Computed values

AlGa$_{7}$Te$_{3}$Se$_{5}$ in P3m1, biaxially strained by -0.75% in the (0001) plane by r2SCAN+D3(BJ) → V/N 26.4 Å3/atom
Al$_{8}$Ga$_{4}$PtPdLa$_{2}$ in I4/mmm by r2SCAN+rVV10 → V/N 18.7 Å3/atom
antiperovskite SnBa$_{3}$O by MACE-MPA-0 (machine-learned potential) → V/N 33.2 Å3/atom [measured: volume 32.34 Å³/atom (diffraction)]
Sn$_{5}$CuSb$_{4}$ in I4/mmm by DFT (PBEsol) → V/N 26.5 Å3/atom
SbPSe in P4/nmm by HSE06+D3(BJ) → V/N 20.7 Å3/atom
Cr3Fe in Cmcm, -0.8% biaxial strain in the (001) plane by PET-OMat-S (machine-learned potential) → V/N 11.3 Å3/atom
Sr3Mg2Ag2P4 in P-3m1 by PET-MAD-S 1.6 (machine-learned potential) → V/N 23.3 Å3/atom
SnGe$_{4}$S$_{5}$ in Immm by DFT (PBEsol) → V/N 19.9 Å3/atom
CdPb$_{5}$Se$_{3}$Te$_{3}$ in P3m1 by GFN1-xTB (tight binding) → V/N 27.8 Å3/atom
SiSeS in Pccm by HSE06+D3 → V/N 28.0 Å3/atom
Al$_{5}$Rh$_{2}$Ti in Cm, [001] axis strained uniaxially by +0.8% by DFT (r2SCAN) → V/N 14.9 Å3/atom
CoHf$_{6}$Se$_{2}$ in P$\bar{6}$2m by MACE-MPA-0 (machine-learned potential) → V/N 18.9 Å3/atom
Fe$_{2}$SrO$_{6}$ in P6$_{3}$/mcm by DFT (r2SCAN) (remark: not the ground state) → V/N 12.4 Å3/atom
Ta5C3P2 in R-3m, +3% uniaxial strain along [0001] by DFT (r2SCAN) → V/N 13.0 Å3/atom
SnTi$_{4}$SiN$_{2}$ in P$\bar{6}$m2 by PET-OMat-S (machine-learned potential) → V/N 13.5 Å3/atom
Ag$_{3}$Cu$_{3}$La$_{2}$Sr in P$\bar{6}$2m, [11$\bar{2}$0] axis strained uniaxially by +1.6% by PET-MAD-S 1.6 (machine-learned potential) → V/N 23.1 Å3/atom